Formula & Symmetry & Case & Theory & Remark & Result & observed \\
\hline
rhombohedral Sb₂Se₃ & - & 2D form, N = 2 layers & PBE+D3(BJ) & - & ionization potential 5.15 eV & Sb2Se3 (orthorhombic, Pbnm setting, Pnma): ionisation energy = 5.13 eV ((100) face, XPS valence band edge and secondary electron cut-off) \\
SnSi (tin silicide) & Pmma & (100) surface plane, hydrogen-terminated film, 8.6 Å thick & PBE & - & distance between the film's outermost nuclei other than H 6.722 Å; shortest distance between two atoms other than H 2.370 Å & - \\
intermetallic AuAg₃ & R3̄m & (112̄0) surface plane, 7.2 Å thick layer & PBEsol & - & work function 4.44 eV & - \\
NaCuZn₂H₆ (sodium copper zinc hydride) & Fm3̄m & - & RPBE & - & bulk modulus 53 GPa & - \\
CaZrO₃ (calcium zirconium oxide) & P3m1 & Hf(Zr), +2% biaxial strain in the (0001) plane (indexed on the ordered cell), 1 in 6 & mBJ & - & theoretical widest gap near the Fermi level 4.653 eV; theoretical gap between filled and empty levels 4.653 eV & - \\
HfNbN2 & Pmma & neutral Nb vacancy, 32-atom cell & PBE & - & mean outward shift of the defect site's first shell of neighbours 0.104 Å; largest shift of a host atom 0.134 Å & - \\
B₂AlAsSb₂ & P3m1 & (112̄0) surface plane, 7.6 Å thick layer & r2SCAN & - & electron affinity 4.44 eV & - \\
cubic BAs & F4̄3m & v(As)⁰, 54-site supercell & r2SCAN & - & largest spin moment on one atom 0.104 μB & - \\
Pt₂Si (platinum silicide) & P31m & Ag(Pt) (11-fold site), 1 in every 18 substituted & r2SCAN & doubtful: it includes the strain energy of another functional's geometry & substitution energy 0.40 eV & - \\
TiVO₄ (titanium vanadium oxide) & Cmmm & Va(Ti)⁰, 24-site supercell & PBE & - & net spin moment of the cell 0.000 μB; largest spin moment on one atom 0.000 μB & - \\
Hg₂STe & R3m & As(Te), 1 in every 7 substituted & LDA & doubtful: it includes the strain energy of another functional's geometry & substitution energy 0.63 eV & - \\
Ti₃CoNi₄Si₄ (titanium cobalt nickel silicide) & Pm & v(Ni)⁰ (site 2 of 4), 24-atom simulation cell, with respect to the elemental phases & PBEsol & - & formation energy 2.44 eV & - \\
CdZn₃Se₂Te₂ & Pm & P(Se) (next to 1 Cd and 3 Zn), 1 in every 8 substituted & r2SCAN & - & theoretical widest gap near the Fermi level 1.220 eV; theoretical gap between filled and empty levels 0.000 eV & - \\
intermetallic PtCdAl₄ & R3̄m & (112̄0) surface plane, 6.4 Å thick layer & PBEsol & - & density of states within about 0.2 eV of the Fermi level 0.479 states/eV per atom & - \\
KSbS₂ & C2/c & (001) surface plane, 5.9 Å thick layer & r2SCAN & - & theoretical band gap 1.74 eV & bulk KSbS2 (C2/c): band gap = 1.67 eV (polycrystal, 300 K, database entry flagged as not calculated) \\
Co₆PdPtSi₈ (cobalt palladium platinum silicide) & R3 & - & GFN1-xTB (tight binding) & - & elastic constant C44 59.76 GPa; highest zone-centre vibration of the computed cell 385.4 cm⁻¹; energy of mixing from Co3PtSi4 and Co3PdSi4 in the R3 structure -1.153 meV/atom & - \\
C₂Si & P3m1 & (112̄0) surface plane, 5.9 Å thick layer & PW91 & - & ionization potential 5.13 eV & - \\
InGa₃S₄ (indium gallium sulfide) & - & 2D form & PBEsol & doubtful & ionization potential 6.17 eV & - \\
LiInTe₂ (lithium indium telluride) & P3m1 & - & PET-OMat-S (machine-learned potential) & - & lowest optical phonon at the zone centre (negative if imaginary) 27.72 cm⁻¹ & - \\
Ge₃Si₅ & C2/c & v(Si)⁰ (site 2 of 3), Si-rich case, periodic cell with 32 atoms & PBE & - & formation energy 3.00 eV & - \\
TiS₃ (titanium sulfide) & - & 2D form & PBEsol & - & electron affinity 5.16 eV & - \\
HfZrCl8 & P2 & - & PBE+D3(BJ) & doubtful & volume 27.4 Å³ per atom & - \\
beta-ZrNCl & - & v(N)⁰, 24-site supercell & PBE+D3(BJ) & doubtful & net spin moment of the cell 0.077 μB; largest spin moment on one atom 0.009 μB & - \\
Pb₂ZrTiO₆ (lead zirconium titanium oxide) & I4mm & N(O) (next to 1 Zr), 1 in every 18 substituted & PW91+U & doubtful: the moment doesn't fit the electron count, so bands are partly filled on this k-mesh & net spin moment of the cell 0.751 μB; largest spin moment on one atom 0.383 μB & - \\